Computed values

With GFN1-xTB (tight binding), we obtain for BeCu2Br4 in I-42m an average volume per atom of 25 Å³ per atom.

Calculations on L12 TiPd3 (+3% [111] uniaxial strain) with HSE06 hybrid DFT yield an average volume per atom of 15 Å³ per atom. Experiment gives unstrained TiPd3 (Pm-3m) a volume of 13.94 Å³/atom (diffraction).

Calculations on LiCaRuGa3 in R3m with SOGGA yield an average volume per atom of 17 Å³ per atom.

Calculations on ordered InSb0.5P0.5 in P-4m2 with r2SCAN meta-GGA yield an average volume per atom of 30 Å³ per atom.

With PET-OMAD-S (machine-learned potential), we obtain for ZrNbSe4 in I-4m2 an average volume per atom of 23 Å³ per atom.

With DFT (PBEsol), we obtain for Sr2PdCu in R3m (biaxial ε∥ = -1%, (11-20) plane) an average volume per atom of 31 Å³ per atom.

Calculations on Al2WO6 in P-31m (10 GPa) with r2SCAN meta-GGA yield an average volume per atom of 9 Å³ per atom.

With WC, we obtain for NiIn2 in Fm-3m (biaxial ε∥ = -1%, (001) plane) an average volume per atom of 19 Å³ per atom.

Calculations on CdSbO2F in P21/m with r2SCAN+D3(BJ) yield an average volume per atom of 15 Å³ per atom.

Calculations on Sr2IrCd in Cm (biaxial ε∥ = +1.5%, (001) plane) with r2SCAN meta-GGA yield an average volume per atom of 36 Å³ per atom.

With vdW-DF-cx, we obtain for TiTaB2 in Amm2 an average volume per atom of 11 Å³ per atom.

With PET-OMat-S (machine-learned potential), we obtain for Er2SbSe in R-3m an average volume per atom of 26 Å³ per atom.